First-principles data

With GGA-PBEsol, we obtain for rutile GeO2 (P42/mnm) a calculated E_g of 1.57 eV. In experiments on GeO2 (P42/mnm), the band gap is 4.68 eV (rutile, 10 K, optical absorption).
Calculations on CsKMg2Sb2 (P4mm) with ωB97X yield a calculated E_g of 5.44 eV.
Calculations on Li2ScGaSe4 (I-4) with DD-r2SCANH yield a calculated E_g of 3.85 eV.
Calculations on Ca2Ga2In (Immm) with r2SCAN+SOC yield a calculated E_g of 0.00 eV.
Calculations on GeSi2 (P-3m1) (+3% biaxial strain in the (0001) plane, other dimensions held) with WC yield a calculated E_g of 0.40 eV.
With HSE06 hybrid DFT, we obtain for ZrNbRu (I4mm) (on the lattice of TaNbRu) a calculated E_g of 0.00 eV.
With HSE06 hybrid DFT, we obtain for Ag2H6P2IBr (Pm) a calculated E_g of 3.45 eV.
Calculations on IrSF (R3m) with HSE06+D3 yield a calculated E_g of 2.55 eV.
With r2SCAN-L, we obtain for Sc4Se3S (Pm-3m) a calculated E_g of 0.00 eV.
Calculations on BeZnTe2 (R3m) (-1.2% (0001) biaxial strain) with PBEsol+D3(BJ) yield a calculated E_g of 1.46 eV.
Calculations on tetragonal PbTiO3 (+2.4% shear deformation between [100] and [001]) with HSE06 hybrid DFT yield a calculated E_g of 2.99 eV.
Calculations on SrNb2O6 (C2/m) with RS-DDH yield a calculated E_g of 5.99 eV. As measured, SrNb2O6 (P21/c) has a band gap of 4.18 eV (powder, UV-vis diffuse reflectance absorption edge).
Calculations on La3ZnIn2 (P4/mmm) (+2.25% (001) biaxial strain) with HSE06 hybrid DFT yield a calculated E_g of 0.00 eV.
Calculations on alpha-GeTe (+5.4% shear deformation between [11-20] and [1-100]) with HSE06 hybrid DFT yield a calculated E_g of 0.28 eV. As measured, unstrained GeTe (R3m) has an optical gap of 0.8 eV (crystalline, approximate absorption edge, probably Burstein-shifted above the true gap).
Calculations on SrCuP (F-43m) with GGA-PBEsol yield a calculated E_g of 0.39 eV.
With HSEsol+SOC, we obtain for VNb4 (R-3m) (on the lattice of VMo4) a calculated E_g of 0.00 eV.
With HSE06 hybrid DFT, we obtain for CsRbLi2SnSe4 (P2) a calculated E_g of 2.67 eV.
With HSE06 hybrid DFT, we obtain for Nd3SnN (Pm-3m) a calculated E_g of 0.00 eV.
Calculations on ZrW2Si2 (P4/mbm) with r2SCAN meta-GGA yield a calculated E_g of 0.00 eV.
Calculations on AlB2N3 (P3m1) (-0.5% [11-20] uniaxial strain) with mBJ yield a calculated E_g of 4.50 eV.
Calculations on ZrLiSi (P-6m2) with HSE06 hybrid DFT yield a calculated E_g of 0.00 eV.
With optPBE-vdW, we obtain for Ta2Ir (I4/mmm) a calculated E_g of 0.00 eV.
Calculations on elpasolite Cs2KCuF6 (-0.8% (111) biaxial strain) with evGW0@r2SCAN yield a calculated E_g of 6.38 eV.
With HSEsol, we obtain for ZrTa2C2 (Immm) a calculated E_g of 0.00 eV.